formula, symmetry, system, theory, remark, result, experiment
La2CdS4, Fd-3m, -, optB88-vdW, -, K0 55 GPa, -
PbBiO2Cl, Cmcm, -2% biaxial strain in the (100) plane, GGA-PBEsol, -, cell parameter a 5.669 angstrom; unit cell dimension b 12.00 angstrom; c 5.457 angstrom; mass per unit volume 8.653 g/cm3; ⟨dNN⟩ 2.453 angstrom; minimum first-shell distance around Cl 3.188 angstrom, "PbBiO2Cl (Cmcm): a = 5.627, b = 12.425, c = 5.575 Å (diffraction, on the paper's own axes); unstrained PbBiO2Cl (perite, Cmcm): density 8.16 g/cm³"
SnPtS2Se2, -, "sheet, +0.5% uniaxial strain in its plane, at right angles to a shortest lattice vector", LDA, doubtful, IP 5.63 eV, -
Ba2ZrTiO6, Fm-3m, -1% uniaxial strain along [111], rigid-ion Morse (force field), -, E_strained − E_unstrained 1.129 meV atom⁻¹; uniaxial tensile stress (negative in compression) -2.644 GPa, -
Co2Si (dicobalt silicide), P6_3/mmc, -, SevenNet-0 (machine-learned potential), -, ΔEf -0.42 eV/atom, "Co2Si (Pnma): formation enthalpy -27.6 kcal/mol (298 K, listed as formation energy)"
Zr5CuPb3, P6_3/mcm, at 2 GPa, GGA-PBE, -, theoretical Eg 0.00 eV, -
ErTaO4 (erbium tantalate), I-4m2, -, GGA-PBEsol, -, ΔEf -3.14 eV/atom, -
Ca3PbF8, Cmmm, "+3% biaxial strain in the (001) plane, other dimensions held", GGA-PBEsol, -, theoretical Eg 4.94 eV, -
Hf4Zr3Mn, Pmm2, -, LDA, -, "near-Fermi-level density of states (DOS, window half-width ≈ 0.2 eV) 1.064 states/eV per atom; degree of spin polarisation around EF 4.86 %; largest on-site spin moment 3.086 μ_B", -
SnMoS4, P2/m, -, r2SCAN+rVV10, -, mean distance between the sulfur site and the 3 closest atoms 2.511 angstrom, -
TiMo3S4Te4, P3m1, -, rVV10, -, ΔEf -0.57 eV/atom, -
SnGeSiN4, Cm, -, GGA-PBEsol, -, effective mass of electrons 0.28 mₑ, -
HfSi3O8, Immm, -, HSE06@PBE, -, theoretical Eg 5.65 eV, -
HfZr2N3, I4/mmm, +1.6% uniaxial strain along [001], GGA-PBEsol, -, V/N 11.8 Å³ per atom, -
3C-SiC, F-43m, -, non-SCC DFTB (tight binding), -, relative energy E_rel (reference: R3m structure) -5.69 meV atom⁻¹, -
Zr2PtNi, Amm2, -0.75% biaxial strain in the (001) plane, GGA-PBEsol, -, longest center-to-vertex distance in the Ni coordination polyhedron 2.913 angstrom; out-of-plane strain ε⊥ for the (001) orientation 0.730 %, -